Calculated properties

When Sr2HfS4 (Pbam) is calculated with DFT-PBEsol, the volume per atom is 24 Å^3/atom.

When Ta5Mo3 (P4/mmm, #123) is calculated with vdW-DF3-opt1, the volume per atom is 17 Å^3/atom.

When LiCuO (I4/mmm, #139) is calculated with DFT (r2SCAN), the volume per atom is 11 Å^3/atom. As measured, LiCuO (I4/mmm) has a volume of 11.50 Å³/atom (diffraction).

We ran DFT (r2SCAN) on BaSr3Br4I4 (I4mm, #107) and found that its volume per atom is 36 Å^3/atom.

We ran PET-OMat-S (machine-learned potential) on MgF2 (Pa-3, #205) (at 2 GPa) and found that its volume per atom is 10 Å^3/atom. When MgF2 (P42/mnm) at ambient pressure is measured, the volume is 10.87 Å³/atom (diffraction).

When wolframite-type ZnWO4 is calculated with hybrid DFT (HSE06), the volume per atom is 11 Å^3/atom. Experiment gives it a volume of 11.03 Å³/atom (diffraction).

When half-Heusler NbRuSb (biaxial ε∥ = -1.2%, (001) plane) is calculated with MACE-MPA-0 (machine-learned potential), the volume per atom is 19 Å^3/atom.

We ran DFT-PBEsol on LiSn2I5 (C2, #5) (+2% strain applied along the [100] axis) and found that its volume per atom is 38 Å^3/atom.